Computed values

Crystal; Space group; System; measured; Functional; Remark; Calculated band gap [eV]
wakefieldite (yttrium vanadate); -; -; band gap 3.8 eV (zircon, single crystal, optical absorption and reflectance); HISS+SOC; -; 5.4
yttrium oxytelluride; I4/mmm; -; -; DD-RSH-CAM; -; 1.9
GaISe; C2/m; on the lattice of AlSeI; -; r2SCAN+D3(BJ); -; 1.4
magnesium germanium nitride; P3m1; -1% uniaxial strain along [0001]; MgGeN2 (Pna21): band gap 4.28 eV (film, optical transmittance); r2SCAN meta-GGA; -; 0.6
B4Sc3; Immm; -; -; WC; -; 0.0
Ag2CsKO4; C2; -3% biaxial strain in the (001) plane, other dimensions held; -; WC; -; 1.2
AsGa2In2P3; R3m; on the lattice of In2Ga2P3Sb; -; HSE12s; -; 1.0
AsCdGaSe; R3m; on the lattice of CdGaAsS; -; evGW0@r2SCAN; -; 1.7
As3In5P2; Cm; at 1.5 GPa; As3In5P2 (alloy, F-43m): band gap 0.79 eV (film, 77 K, photoluminescence); DFT-LDA; -; 0.0
BaNi2Ga2; I4/mmm; -; -; vdW-DF-cx; doubtful: it relaxed to a cell whose proportions differ from the given one's by over 8%; 0.0
Al2PSb; I-42d; -; -; HSE06 hybrid DFT; -; 1.8
platinum(IV) selenide; R-3m; at 0.5 GPa; PtSe2 (1T, P-3m1): band gap 0.62 eV (film, bilayer, scanning tunneling spectroscopy); v2-sregTM; -; 0.3